First-principles data

| Crystal | Space group | System | Theory | Remark | Result | experimental value |
|---|---|---|---|---|---|---|
| BaCdMnZn2As2O2 | I4mm | - | DFT-PBEsol | - | volume per atom 17 Å3/atom | - |
| C7H9N | Fdd2 | at 1 GPa | DFT (LDA) | - | calculated bandgap energy 3.6 eV | - |
| cubic molybdenum hexafluoride | #229 | at 6 GPa | DD-r2SCANH | - | calculated minimum direct band gap 9.085 eV | - |
| BaPbIrGe2 | I4mm | - | SevenNet-l3i5 (machine-learned potential) | without LO-TO splitting | highest Γ-point phonon frequency 192 cm^-1 | - |
| rhombohedral Cu6Si | #166 | - | r2SCAN+SOC | - | calculated bandgap energy 0.0 eV | - |
| Mg3Dy | Fm-3m | - | DFT-PBEsol | not the ground state; doubtful: the run may have ended in a false, metastable or unconverged electronic or spin state | average DOS within approximately ±0.2 eV of the Fermi level 4.670 states/eV per atom; average v_F 0.608 10⁵ m/s; spin polarisation in the vicinity of the Fermi level -92.21 % | - |
| tetragonal Co2Pt3Ni2 | #107 | - | DFT-PBEsol | - | average DOS within approximately ±0.2 eV of the Fermi level 1.141 states/eV per atom; spin polarisation in the vicinity of the Fermi level -59.32 %; largest local spin magnetic moment μ_spin 1.926 μB | - |
| monoclinic NaAuTe2 | #12 | - | DFT-r2SCAN | - | average DOS within approximately ±0.2 eV of the Fermi level 0.161 states/eV per atom; average v_F 8.440 10⁵ m/s | - |
| monoclinic C4O2Se4 | #14 | - | MACE-MPA-0+D3(BJ) (machine-learned potential) | doubtful: it relaxed to a cell whose proportions differ from the given one's by over 8% | volume per atom 20 Å3/atom | - |
| hexagonal SrLiSn | #187 | - | HSE03 | - | average DOS within approximately ±0.2 eV of the Fermi level 0.212 states/eV per atom | - |
| tetragonal tungsten carbide | #141 | - | BEEF-vdW | doubtful: it includes the strain energy of another functional's geometry | heat of formation 0.4 eV atom⁻¹ | WC (P-6m2): formation enthalpy -40.1 kJ/mol (at 298 K, by combustion calorimetry) |
| rhombohedral Al3VO7 | #160 | on the lattice of Ga3VO7 | r2SCAN50 | - | calculated minimum direct band gap 8.348 eV | - |
| trigonal Sn4HfS4Se6 | #156 | on the lattice of Sn4GeS4Se6 | rev-vdW-DF2 | - | calculated minimum direct band gap 0.889 eV | - |
| tetragonal TaW4V4 | #139 | - | SevenNet-0 (machine-learned potential) | - | G_VRH 29.38 GPa; VRH-averaged elastic modulus E 84.71 GPa; single-crystal elastic constant C11 276.8 GPa; single-crystal elastic constant C12 216.2 GPa; single-crystal elastic constant C13 220.2 GPa; single-crystal elastic constant C33 323.7 GPa | - |
| orthorhombic Ti4Pd2Si3Ge | #38 | - | HSEsol | - | volume per atom 14 Å3/atom | - |
| Zr2Co3NiSi4 | P-4m2 | - | DFT-PBEsol | - | average DOS within approximately ±0.2 eV of the Fermi level 0.667 states/eV per atom; spin polarisation in the vicinity of the Fermi level 7.29 %; largest local spin magnetic moment μ_spin 0.373 μB; MAE (positive for easy axis) 0.000 meV per atom; magnetocrystalline anisotropy energy per unit volume (positive values favor an easy axis) 0.006 MJ/m³; μ_orb of the most magnetic element 0.009 μB | - |
| Li2RuO3 | Immm | - | DFT-r2SCAN | - | volume per atom 9 Å3/atom | - |
| tetragonal La2MnZnAs2Se2 | #115 | - | DFT-PBEsol | not the ground state | average DOS within approximately ±0.4 eV of the Fermi level 0.655 states/eV per atom; largest local spin magnetic moment μ_spin 3.210 μB; MAE (positive for easy axis) -0.041 meV per atom; magnetocrystalline anisotropy energy per unit volume (positive values favor an easy axis) -0.311 MJ/m³; μ_orb of the most magnetic element 0.054 μB | - |
| LiHg2InSe2S2 | P-4 | - | DFT-PBEsol | - | electron band mass 0.10 m₀ | - |
| trigonal Cd4S2SeTe | #156 | - | DFT-PBEsol | - | heat of formation -0.5 eV atom⁻¹ | - |
| rhombohedral Ca3NiO4 | #167 | - | DFT-HSE06 | - | largest local spin magnetic moment μ_spin 1.476 μB | - |
| tetragonal Hf4NbC4 | #87 | -1% biaxial strain in the (001) plane | TPSS | - | average DOS within approximately ±0.2 eV of the Fermi level 0.451 states/eV per atom | - |
| cubic KCaTa2O6 | #225 | on the lattice of KBaTa2O6 | MS2 | - | average DOS within approximately ±0.2 eV of the Fermi level 0.170 states/eV per atom | - |
| tetragonal V2Pd3 | #139 | +3% uniaxial strain along [110] | BLYP | - | average DOS within approximately ±0.2 eV of the Fermi level 1.054 states/eV per atom | - |